LDA gives PbCaTi2O6 in P4/mmm a computed smallest direct gap of 2.071 eV.
GGA-PBEsol predicts that Hf2ZrTiO8 in Cm (+3% uniaxial deformation along [001], cell otherwise fixed) (remark: doubtful) has an energy relative to the unstrained cell of 11.76 meV/atom.
GGA-PBE predicts that BaSrTi2O6 in R3m (-0.8% biaxial strain in the (0001) plane) has a mean electron mass of 1.04 electron masses.
GGA-PBE predicts that Mn6FePd in Pm-3 (remark: not the ground state) has an elastic constant C44 of 50.58 GPa, a Poisson's ratio (Hill average) of 0.351, a longitudinal speed of sound in a polycrystal of 6.175 km/s, a transverse speed of sound in a polycrystal of 2.955 km/s and an elastic Debye temperature of 438.1 K.
MACE-MPA-0 (machine-learned potential) predicts that Hf4Ru2BN in P-3m1 has a volume of 15.4 Å³ per atom.
GGA-PBE gives VNiZn in Imm2 (on the lattice of VNiAg) a density of states at the Fermi level of 1.163 states/eV per atom, a mean Fermi velocity of 2.350 10⁵ m/s, a spin polarisation near the Fermi level of 19.79 % and a largest spin moment on one atom of 0.625 μB.
r²SCAN predicts that zinc-blende CuBr (+2% equibiaxial strain in (001)) has an energy relative to the unstrained cell of 1.631 meV/atom and a mean in-plane stress, positive in tension of 0.585 GPa.
GGA-PBEsol predicts that alpha-cristobalite SiO2 has a volume of 14.9 Å³ per atom. In experiments on SiO2 (P41212), the volume is 14.27 Å³/atom (296 K, diffraction).
PBE+D3(BJ) gives LiBiO2 in P4mm a computed smallest direct gap of 1.688 eV.
revTPSS gives TiTaSiGe in Pmmm (-2% biaxial strain in the (010) plane) a density of states within about 0.2 eV of the Fermi level of 0.442 states/eV per atom.
GGA-PBE predicts that TiTaNb5Ru7 in Amm2 has a lattice constant a of 3.079 Å, a lattice constant b of 4.457 Å, a lattice constant c of 32.33 Å, a density of 10.49 g/cm³, a mean distance to the nearest neighbour of 2.661 Å and a shortest distance from Ru to its first shell of neighbours of 2.565 Å.
r2SCAN+D3(BJ) predicts that WZrS3Se in P3m1 (+1.2% equibiaxial strain in (0001)) has an energy relative to the unstrained cell of 4.227 meV/atom and a mean in-plane stress, positive in tension of 2.718 GPa.
GGA-PBEsol predicts that ScGe2TaO6 in P4/mmm (remark: doubtful) has a hole mass (harmonic mean over directions) of 1.732 m_e.
LDA predicts that CaCdZn4O6 in Cm has a computed band gap of 0.74 eV.
PET-OMat-S (machine-learned potential) predicts that ordered GaTe0.5S0.5 in P4/mmm (pressure: 1 GPa) has a volume of 22.1 Å³ per atom.
PBE+U predicts that Co2TeS2O8 in C2/c has a net moment of 0.00 μB per atom.
MACE-MPA-0+D3(BJ) (machine-learned potential) predicts that ordered BiTe0.5Se0.5 in P3m1 (remark: without LO-TO splitting) has a top optical phonon of 167 cm⁻¹.
GGA-PBEsol predicts that Sr2RuSnO6 in I4/m has an energy of formation of -2.07 eV per atom.
RPBE predicts that BaCaTi2O6 in Pm (remark: doubtful: it includes the strain energy of another functional's geometry) has an energy of formation of -3.00 eV per atom.
LDA gives a 2D slab of CdGeSe2 (remark: doubtful: it includes the strain energy of another functional's geometry) an energy of formation of -0.09 eV per atom.
GGA-PBEsol gives RuIrCo2 in P4/mmm a density of states within about 0.2 eV of the Fermi level of 1.267 states/eV per atom, a mean Fermi velocity of 3.993 10⁵ m/s, a spin polarisation near the Fermi level of 0.05 %, a largest spin moment on one atom of 0.760 μB, a Drude plasma energy (mean over directions) of 7.569 eV and a Drude plasma energy (in the basal plane) of 7.601 eV.
HSE predicts that TaNbO5 in I4mm has a computed smallest direct gap of 2.653 eV.
PW91 gives rhombohedral Bi (remark: doubtful) a density of states within about 0.2 eV of the Fermi level of 0.073 states/eV per atom.
r²SCAN predicts that CoPtNi2Si4 in Pm (-1% uniaxial strain along [001]) has a density of states within about 0.2 eV of the Fermi level of 0.263 states/eV per atom, an energy relative to the unstrained cell of 0.836 meV/atom and a uniaxial stress, positive in tension of -2.039 GPa.
PBEsol+D3(BJ) predicts that a 2D slab of AuGaSSe (remark: doubtful) has a work function of 5.15 eV.
PBE+D3(BJ) predicts that Hf4S7Se in P3m1 has a mean electron mass of 0.51 electron masses.
GGA-PBEsol predicts that HfSnN2F2 in P-4m2 has a volume of 11.7 Å³ per atom.
rev-vdW-DF2 predicts that TaWTe4 in P-6m2 has a density of 9.155 g/cm³, a mean distance to the nearest neighbour of 2.771 Å, a lattice constant a of 3.618 Å, a lattice constant c of 14.00 Å and a mean distance from the Te site to its 3 nearest neighbours of 2.771 Å.
GGA-PBEsol predicts that Tl2InVF6 in Fm-3m has an energy of formation of -2.09 eV per atom.
GGA-PBE predicts that GaAlSb2 in P3m1 has a lowest optical phonon at the zone centre (negative if imaginary) of 43.10 cm⁻¹.
MACE-MPA-0 (machine-learned potential) gives Ta2O5 in Cmmm (started as P2/m) an energy relative to the Cmmm structure of 0.00 meV/atom.
LDA predicts that Ga2Se3 in R-3m has a density of states within about 0.2 eV of the Fermi level of 0.199 states/eV per atom.